Computed values

| compound | symmetry | case | functional | remark | result | experiment |
|---|---|---|---|---|---|---|
| Cs$_2$RbH$_3$ | P$\bar{3}$m1, trigonal | - | r²SCAN | - | cell volume per atom 30.6 Å³/atom | - |
| TaBi7H2 | C2/m | - | r²SCAN | - | shear modulus G 13 GPa; modulus of elasticity 35 GPa | - |
| Lu2CN | P4/mmm | (210) surface | r²SCAN | - | specific surface energy 1.37 J/m² | - |
| Cs$_4$Hf$_3$O$_7$(O$_2$) | P2$_1$/m, monoclinic | - | r²SCAN | - | cell volume per atom 19.6 Å³/atom | - |
| FeO(OH) (iron(III) oxyhydroxide) | R3m, rhombohedral | temperature: 300 | r2SCAN+rVV10 | - | four-phonon scattering fraction for heat-carrying modes at 300 K from the Boltzmann transport equation with r2SCAN 8.4 %; thermal-conductivity-weighted median phonon mean free path at 300 K from r2SCAN BTE calculations 55.6 nm | - |
| In2TaNbO6 | R3 | - | HSE06 | - | calculated energy band gap 2.19 eV | - |
| Mn3Al5 | I4/mmm | - | r²SCAN | - | cell volume per atom 14.1 Å³/atom | - |
| HgTiO3 | R-3c | - | DD-RSH-CAM with spin-orbit coupling | - | calculated difference between the lowest direct and fundamental band gaps (E$_{dir}$ − E$_g$) in DD-RSH-CAM 0.00 eV | - |
| ordered In$_{0.5}$Al$_{0.5}$O | Fd$\bar{3}$m, cubic | - | HSE06 with spin-orbit coupling where it matters, averaged at 300 K, over all directions | - | avg. m$_h$* at the HSE06 level 0.27 mₑ | - |
| K$_4$ZnSeS$_2$ | P2$_1$, monoclinic | (100) surface plane | r²SCAN | - | ionization potential (IP) 3.08 eV | - |
| Zr3Al3C5 | P63/mmc | - | r2SCAN+rVV10, from the optical spectrum | - | plasma frequency of the conduction electrons 3.47 eV | - |
| BaPb$_4$Te$_5$ | Immm, orthorhombic | - | r²SCAN | - | net magnetization 0.00 Bohr magnetons per atom | - |
| Ti$_2$V$_4$C$_5$ | R$\bar{3}$m, rhombohedral | - | r²SCAN | - | net magnetization 0.00 Bohr magnetons per atom | - |
| AlAsO$_4$ (aluminum orthoarsenate) | Cmmm, orthorhombic | - | r²SCAN | - | bulk modulus K 237 GPa | AlAsO4 (low-quartz type, P3121): bulk modulus = 36 GPa (single crystal, single-crystal X-ray diffraction in diamond-anvil cell) |
| SrBe(CN$_2$)$_2$ | I4/mcm, tetragonal | - | r2SCANh | - | high-frequency dielectric constant ε$_∞$ 3.29; frequency of the lowest Γ-point optical mode 98 1/cm; frequency of the highest optical mode at the Γ point (LO–TO splitting included) 2288 1/cm | - |
| Zr3Nb3C | Fd-3m | spin-orbit: if heavy | isotropic Eliashberg theory in r2SCAN | - | T$_c$ (isotropic Migdal–Eliashberg) 16.5 K | - |
| NaCaIn$_4$N$_4$ | P2/m, monoclinic | start: r²SCAN | G0W0@r2SCAN | - | quasiparticle renormalization factor Z at E$_F$ from G₀W₀ on top of r²SCAN 0.63; Fermi-level band narrowing in r2SCAN-based single-shot GW -3 %; G0W0 occupied bandwidth (r2SCAN starting point) 6.44 eV | - |
| Ti$_4$SiN$_3$ | R$\bar{3}$m, rhombohedral | (10$\bar{1}$7) surface plane | r²SCAN | - | specific surface energy 1.85 J/m² | - |
| HfS$_3$ (hafnium trisulphide) | P2$_1$/m, monoclinic | temperature: 300 | HSE06+D3 | - | BTE-calculated κ$_{latt}$ in the direction of easiest heat flow at 300 K (DFT-HSE06) 26.31 W/m-K; HSE06-BTE average κ$_{lat}$ at 300 K with no isotope scattering 14.16 W/m-K; relative contribution of four-phonon processes to the scattering of heat-carrying modes at 300 K, from the Boltzmann transport equation with HSE06 8.3 %; κ-weighted median phonon MFP (HSE06, BTE, 300 K) 85.8 nm; aa component of the lattice thermal conductivity tensor at 300 K (phonon Boltzmann equation, DFT-HSE06) 13.40 W/m-K; BTE-calculated LTC along the b axis at 300 K using HSE06 26.31 W/m-K | - |
| Hf$_3$BeB$_5$ | P$\bar{6}$2m, hexagonal | - | PBEsol | - | phonon contribution to the resistivity at T = 300 K along the best-conducting axis, including spin-orbit effects 7.03 μΩ-cm; ratio of the largest to the smallest principal resistivity with spin-orbit coupling (SOC) 1.45; electrical resistivity due to phonon scattering at 77 K in the Ziman approximation, with spin-orbit interaction 0.70 μΩ-cm; temperature coefficient of resistivity (TCR) due to electron-phonon scattering at 300 K, including spin-orbit interaction 0.485 % per K; τ$_{Drude}$ (300 K, SOC) 25.8 fs; plasma frequency (PBEsol+SOC) 4.91 eV | - |
| M-type yttrium orthotantalate | - | - | r²SCAN | - | r2SCAN-BTE κ$_l$ ∥ a at 300 K 6.45 W/m-K; r2SCAN lattice thermal conductivity κ$_L$ in the b direction at 300 K from the phonon Boltzmann equation 4.37 W/m-K; κ$_L$ along c at 300 K (r2SCAN-BTE) 6.35 W/m-K; thermal-conductivity-weighted median phonon mean free path at 300 K from r2SCAN BTE calculations 22.2 nm; average lattice thermal conductivity κ$_L$ at 300 K without isotope scattering (Boltzmann transport equation, r2SCAN) 5.64 W/m-K; four-phonon scattering fraction for heat-carrying modes at 300 K from the Boltzmann transport equation with r2SCAN 5.1 % | - |
| Ni$_2$TiO$_4$ (nickel orthotitanate) | Fd$\bar{3}$m, cubic | temperature: 300 | r2SCAN+U+rVV10 | - | four-phonon contribution to the total scattering rate of heat-carrying phonons at 300 K (BTE, r2SCAN+U) 3.7 %; phonon mean free path at 50% cumulative lattice thermal conductivity at 300 K (BTE, r2SCAN+U) 139.6 nm | - |
| GeAs$_2$Te$_4$ | R$\bar{3}$m, rhombohedral | - | r2SCAN+D4 | - | crystallographic density D$_x$ 6.30 g/cm3; energy relative to the most stable decomposition products 27 meV/atom | density = 6.26 g/cm³ (trigonal, X-ray density) |
| KFeOS | Cmcm, orthorhombic | temperature: 300 | Boltzmann equation in the hybrid HSE06 | - | mean ratio of phonon linewidth to phonon frequency at 300 K from the Boltzmann equation with HSE06 force constants 4.10 %; off-diagonal share of the lattice thermal conductivity at 300 K in an HSE06 BTE calculation 9.00 % | - |
| Ge$_5$P$_6$Se$_5$ | Pm, monoclinic | - | r2SCAN+rVV10 | - | net magnetization 0.00 Bohr magnetons per atom | - |
| hexagonal nickel sulphide | - | temperature: 300 | Boltzmann equation in r2SCAN | without scattering by spins | average lattice thermal conductivity at 300 K (r2SCAN) 6.1 W/m-K; lowest directional κ$_L$ at 300 K (r2SCAN, phonon BTE) 6.06 W/m-K; κ$_{ph}$ anisotropy ratio (max/min, 300 K, r2SCAN-BTE) 1.02 | - |
| LuZrHgTl$_5$ | P4/mmm, tetragonal | spin-orbit: if heavy | Eliashberg theory (on r2SCAN's linear response, with PBEsol's spin-orbit correction) | - | T$_c$ from the isotropic Eliashberg equations using r2SCAN with any SOC correction applied 2.9 K; anisotropic Eliashberg Tc with the r2SCAN functional (incl. SOC correction, if any) 2.9 K; r2SCAN electron-phonon coupling constant λ including any spin-orbit correction 0.83; r2SCAN logarithmically averaged phonon energy ħω_log, with the spin-orbit coupling correction if any 6.4 meV; electronic heat capacity coefficient calculated with r2SCAN, after any correction for spin-orbit interaction 17.31 mJ/(mol K²); clean-limit London penetration depth (r2SCAN, with any spin-orbit correction) 59 nm | - |
| Y$_6$Sc$_7$Te$_8$Se$_6$ | R$\bar{3}$, rhombohedral | (2$\bar{1}$$\bar{1}$3) surface plane | r²SCAN | - | E$_{vac}$ − E$_F$ 3.09 eV | - |
| AcVO$_4$ | P2$_1$/c, monoclinic | - | r2SCAN+U | - | net magnetization 0.00 Bohr magnetons per atom | - |
| HgGeSe | P2$_1$/m, monoclinic | - | r2SCAN+rVV10, from the optical spectrum | - | plasma frequency of the conduction electrons 3.18 eV | - |
| Ni$_2$Be$_2$P | P3m1, trigonal | - | phonons alone in r2SCAN, at 300 K | - | electronic mean free path ℓ at T = 300 K calculated with r²SCAN 15.7 nm | - |
| Ta9Co8CuGa2Ge7 | I-4m2 | (001) surface, no spin | r²SCAN | - | E$_{vac}$ − E$_F$ 4.23 eV | - |